SnHfSi2O8 in C2/m
functional: HSE06
calculated direct band gap: 4.744 eV

rhombohedral CaMgS2O8 in R-3, rhombohedral
functional: evGW0@r2SCAN
calculated direct band gap: 9.817 eV

tetragonal PbCl4 (plumbic chloride) in I-42m, tetragonal, at 6 GPa
functional: sX-LDA
calculated direct band gap: 2.014 eV

monoclinic ordered AuGaTe1.5Se0.5 in C2, monoclinic, -3.6% biaxial strain in the (001) plane, other dimensions held
functional: LC-ωPBE
calculated direct band gap: 4.790 eV

cubic Rb3SeO4F in P-43m, cubic
functional: HSE06
calculated direct band gap: 5.979 eV

rhombohedral Pb2MgSn2S5 in R-3m, rhombohedral, on the lattice of Pb2CdSn2S5
functional: HSE06
calculated direct band gap: 0.642 eV

monoclinic CsRb2Ir3Te6 in Cm, monoclinic
functional: r2SCAN-L
calculated direct band gap: 1.194 eV

tetragonal LaCuOTe (lanthanum copper oxytelluride) in P4/nmm, tetragonal, on the lattice of AcCuOTe
functional: HSE06
calculated direct band gap: 2.401 eV
observed: unstrained LaCuOTe (P4/nmm): band gap = 2.31 eV (293 K, optical absorption edge)

monoclinic SrSF6 in C2, monoclinic
functional: LMBJ
calculated direct band gap: 6.569 eV

rhombohedral WTe2 (tungsten telluride) in R3m, rhombohedral
functional: r2SCAN+rVV10
calculated direct band gap: 1.176 eV

chalcopyrite copper aluminum telluride, at 1 GPa
functional: rVV10
calculated direct band gap: 0.901 eV
observed: CuAlTe2 (I-42d) at ambient pressure: band gap = 2.06 eV

cubic ZrRuAl2 in F-43m, cubic
functional: vdW-DF-cx
calculated direct band gap: 0.316 eV